- K2PdO2 [Immm]: r2SCAN+rVV10 magnetic moment 0.00 μB/atom
- ZrO2: monoclinic ZrO2 with 1 N and 3 H added, and 2 O removed, in charge state +2, structure f9fa1b: PBEsol E − E_initial -0.62 eV
- Ti2Ta4Al2C5 [R-3m]: r2SCAN formation energy -0.71 eV per atom
- LiLaBi [P63/mmc], (10-11) surface: r2SCAN NH3 dissociation barrier starting from the gas-phase molecule at the r2SCAN level 0.00 eV, activation barrier E_a for NH3(ads) dissociation calculated with the r2SCAN functional 0.60 eV, r2SCAN transition-state energy for NH3 dissociation -0.21 eV, r2SCAN energy change on adsorption of NH3 without dissociation -0.81 eV, E_FS(NH3 dissociation, adjacent fragments, r²SCAN) -2.67 eV
- TlAlO2 [Ima2]: HSE06 average volume per atom 15.1 Å^3/atom [experiment: TlAlO2 (R-3m): volume = 14.90 Å³/atom (diffraction)]
- WTc2Si [Fm-3m], (211) surface: r2SCAN+rVV10 electron work function 4.48 eV
- orthorhombic KMgCl3 [#62]: r2SCAN+rVV10 average volume per atom 23.6 Å^3/atom
- monoclinic Ca2HgBr6 [#12]: rev-vdW-DF2 average volume per atom 31.5 Å^3/atom